[DFT (LDA)] Mg3Y2Au2 [Cmmm]: cell volume per atom = 23 Å3/atom
[DFT-PBEsol] Ca4Ga2N [I41/amd]: cell volume per atom = 22 Å3/atom
[DFT (r2SCAN)] Hf2ZrTiGe4O16 [Pmm2]: cell volume per atom = 11 Å3/atom
[DFT (r2SCAN)] MgY3Pd2CuAl2 [Amm2]: cell volume per atom = 20 Å3/atom
[DFT (r2SCAN)] Mo3WSi4Ge4 [Immm]: cell volume per atom = 14 Å3/atom
[DFT-PBEsol] Sr6AlGaO2 [Fm-3m]: cell volume per atom = 26 Å3/atom
[SevenNet-l3i5 (machine-learned potential)] gamma-MoC [P-6m2]: cell volume per atom = 10 Å3/atom
[hybrid DFT (HSE06)] MgCd2Se3 [Imm2]: cell volume per atom = 28 Å3/atom
[hybrid DFT (HSE06)] ULa2O6 [P-3m1]: cell volume per atom = 14 Å3/atom
[SOGGA11] Mn3Ge [R-3m]: cell volume per atom = 13 Å3/atom
[DFT (r2SCAN)] Au4In4SnBi3 [Pm]: cell volume per atom = 26 Å3/atom
[DFT (r2SCAN)] Ta2Mn3Ni [R-3m]: cell volume per atom = 13 Å3/atom
[DFT-PBEsol] ScPd7Ga2 [I4/mmm]: cell volume per atom = 16 Å3/atom
[DFT (r2SCAN)] AgPtCuAl5 [Cmcm]: cell volume per atom = 15 Å3/atom
[HSE12+SOC] Lu2HfIn5 [Cmmm]: cell volume per atom = 24 Å3/atom
[PET-OMat-S (machine-learned potential)] Zr12Ir2TeSe3 [P-6]: cell volume per atom = 21 Å3/atom
[r2SCAN+D3(BJ)] V3S2 [I4/mmm]: cell volume per atom = 14 Å3/atom
[optPBE-vdW] Nb4Ru8Li3In [Pm-3m]: cell volume per atom = 15 Å3/atom
[HISS] Sr2Pb4Te3Se3 [C2/m]: cell volume per atom = 33 Å3/atom
[PET-OMat-S (machine-learned potential)] Ti3Rh6Fe2Co [C2/m]: cell volume per atom = 14 Å3/atom
[DFT (r2SCAN)] Al4GaN3As2 [P1]: cell volume per atom = 15 Å3/atom
[SevenNet-l3i5 (machine-learned potential)] CrFe2Al [P4/mmm]: cell volume per atom = 11 Å3/atom
[PET-OMat-S (machine-learned potential)] V2MoMn [Pmma]: cell volume per atom = 13 Å3/atom
[DFT-PBEsol] BaAu3Si [R3m]: cell volume per atom = 23 Å3/atom
[DFT-PBEsol] Pt3Pd7 [C2/m]: cell volume per atom = 15 Å3/atom
[DFT (r2SCAN)] ScLaSe3 [P21/m]: cell volume per atom = 27 Å3/atom
[DFT-PBEsol] Cs2MgPbP2 [P-4m2]: cell volume per atom = 31 Å3/atom
[HISS] Sc5Sb4Se [I4/m]: cell volume per atom = 24 Å3/atom
[DFT-PBEsol] CaLaIr4P4 [P4/mmm]: cell volume per atom = 16 Å3/atom
[PET-OMat-S (machine-learned potential)] YbPb [P4/mmm]: cell volume per atom = 27 Å3/atom; vs experiment: volume = 28.72 Å³/atom (diffraction)
[MACE-MPA-0 (machine-learned potential)] Ag6GeSO8 [I41/amd]: cell volume per atom = 15 Å3/atom; vs experiment: volume = 14.42 Å³/atom (diffraction)
[DFT (LDA)] ScBi3O6 [P21/c]: cell volume per atom = 14 Å3/atom